First-principles data

Within PET-MAD-S 1.6 (machine-learned potential), Cu2HgSSe3Si (space group Cm) is found to have a volume per atom of 21.7 Å^3/atom.
Within PBEsol, Hf3NbRh12 (space group Im-3m) is found to have a volume per atom of 14.6 Å^3/atom.
Ga2Li2S6Si (space group Cc) was studied in PBEsol, where its volume per atom equals 20.2 Å^3/atom.
Within r2SCAN+D3(BJ), S8Sn2TaZr (space group P2/m) ((100) in-plane biaxial strain of +1.2%) is found to have a volume per atom of 22.8 Å^3/atom.
Ga5Sn3 (space group P4/mmm) was studied in PET-OMAD-S (machine-learned potential), where its volume per atom equals 21.1 Å^3/atom.
Within PET-OMAD-S (machine-learned potential), Co2IrNb2Ru3 (space group Pmm2) (at a pressure of 10 GPa) is found to have a volume per atom of 13.0 Å^3/atom.
Al2GaN4Sc (space group Cmmm) was studied in r²SCAN, where its volume per atom equals 9.4 Å^3/atom.
Ag6Co2Ti3Zr5 (space group I4mm) (at a pressure of 2.5 GPa) was studied in PET-OMat-S (machine-learned potential), where its volume per atom equals 17.6 Å^3/atom.
PdPtSi4 (space group R-3m) was studied in PBEsol, where its volume per atom equals 16.0 Å^3/atom.
Within r²SCAN, CaGe2Rh3 (space group P6/mmm) is found to have a volume per atom of 17.0 Å^3/atom.
calcite-type ferric borate (space group R-3c) (-1% strain applied along the [0001] axis) was studied in r²SCAN, where its volume per atom equals 8.9 Å^3/atom. As measured, unstrained FeBO3 (R-3c) has a volume of 8.95 Å³/atom (diffraction).
Ba6SSe3Te2 (space group C2/m) ((100) in-plane biaxial strain of -0.8%) was studied in PET-OMat-S+D3(BJ) (machine-learned potential), where its volume per atom equals 37.2 Å^3/atom.
AlCTa2 MAX phase was studied in r2SCAN+SOC, where its volume per atom equals 14.2 Å^3/atom.
Within PET-MAD-S 1.6+D3(BJ) (machine-learned potential), MoSSe2TeW (space group P3m1) ((0001) in-plane biaxial strain of +1%) is found to have a volume per atom of 21.4 Å^3/atom.
Within r2SCAN+D3(BJ), C4H6Cl10Ge4 (space group P-1) is found to have a volume per atom of 19.3 Å^3/atom.
Within LDA, FePd6Sb (space group P4/mmm) (+3% biaxial strain in the (001) plane) is found to have a volume per atom of 14.8 Å^3/atom.